DFT results

PET-OMAD-S (machine-learned potential) run on luzonite Al0.25Ga0.75As (P-43m, cubic) finished: E_form = -0.3 eV per atom
DFT (PBEsol) run on In6Se5S, sheet, +2% uniaxial strain along a shortest lattice vector finished: average electron effective mass = 0.18 m0
DFT (PBEsol) run on ordered Sr0.25Ca0.75Si2 (C222, orthorhombic), -1.2% uniaxial strain along [010] finished: density of states within about 0.4 eV of the Fermi energy = 0.279 states/eV per atom, total energy per atom referenced to zero strain = 1.376 meV/atom, longitudinal stress in uniaxial tension (+) or compression (−) = -1.736 GPa
DFT-LDA run on Ge2N2O (Cmc21, orthorhombic), -1.2% biaxial strain in the (100) plane finished: computed direct band gap = 2.954 eV
r2SCAN meta-GGA run on CSi9 (Cm, monoclinic), -1.2% uniaxial strain along [001] finished: average volume per atom = 18 A^3/atom
DFT (PBEsol) run on Ti2CaGeO6 (Fm-3m, cubic), at 6 GPa finished: computed band gap = 2.0 eV
DFT (PBEsol) run on CaMn4O8 (R-3m) finished: average volume per atom = 12 A^3/atom
DFT (PBEsol) run on rock-salt CsCl, -0.5% uniaxial strain along [111] (remark: without LO-TO splitting) finished: top zone-centre optical mode = 99 cm⁻¹ [experiment: CsCl (Pm-3m): highest zone-centre phonon 101 cm⁻¹ (film, far-infrared transmission)]
DFT (PBE) run on B1 PbTe, +0.5% biaxial strain in the (001) plane finished: average volume per atom = 36 A^3/atom [experiment: unstrained PbTe (Fm-3m): volume 33.90 Å³/atom (diffraction)]
r2SCAN meta-GGA run on Ge8S3Se2Te3 (C2/m) finished: E_form = -0.1 eV per atom
PET-OMat-S+D3(BJ) (machine-learned potential) run on PbZnNCl (P3m1) (remark: doubtful: the cell is unstable against strain in DFT) finished: C11 = 66.48 GPa, C12 = 24.32 GPa, C13 = 7.39 GPa, C33 = 33.03 GPa, C44 = -3.36 GPa
PW91 run on cubic SnMg2, at 3 GPa (remark: doubtful) finished: density of states within about 0.2 eV of the Fermi energy = 0.065 states/eV per atom
LAK run on ZrPb2GeO6 (Amm2, orthorhombic), Amm2 order with 50% unlike pairs finished: direction-averaged hole mass mh (harmonic mean) = 0.578 m0
DFT (PBEsol) run on L12 Ni3Si, on the lattice of Ni3Ge finished: avg. Fermi velocity vF = 1.555 10⁵ m/s, largest single-site spin moment (m_max) = 0.000 Bohr magnetons
PET-OMat-S (machine-learned potential) run on Sn2AuPd (P-3m1, trigonal), +0.75% uniaxial strain along [0001] finished: total energy per atom referenced to zero strain = 0.249 meV/atom, longitudinal stress in uniaxial tension (+) or compression (−) = 0.442 GPa
LDA (VWN) run on hcp Mg (P63/mmc, hexagonal) finished: density of states within about 0.2 eV of the Fermi energy = 0.384 states/eV per atom, avg. Fermi velocity vF = 10.06 10⁵ m/s
PBE+D3(BJ) run on ordered GaTe0.5Se0.5 (P-6m2, hexagonal), at 2 GPa (remark: without LO-TO splitting) finished: top zone-centre optical mode = 308 cm⁻¹
PW91 run on ordered MoSe1.75S0.25, 2D slab, +2% biaxial strain in its plane finished: average electron effective mass = 0.48 m0
r2SCAN+D3(BJ) run on sphalerite (ZnS), -0.5% uniaxial strain along [110] finished: computed band gap = 2.8 eV [experiment: unstrained ZnS (zinc blende, F-43m): band gap 3.68 eV (direct, bulk)]
r2SCAN meta-GGA run on PbGe3 (Cmcm, orthorhombic) finished: average volume per atom = 27 A^3/atom
MACE-MPA-0 (machine-learned potential) run on InGa2AlP4 (Amm2), -1% biaxial strain in the (100) plane finished: total energy per atom referenced to zero strain = 2.159 meV/atom, half-trace of the in-plane stress tensor (compression negative) = -1.550 GPa
HSEsol run on Al3Y2BN6 (Cm, monoclinic), at 1.5 GPa finished: computed band gap = 3.3 eV
DFT (PBE) run on NiZrSi2 (Pmm2, orthorhombic) finished: density of states within about 0.4 eV of the Fermi energy = 0.412 states/eV per atom
HSE06@PBE run on ZrS2 (Pca21, orthorhombic), -0.75% uniaxial strain along [100] finished: computed direct band gap = 2.174 eV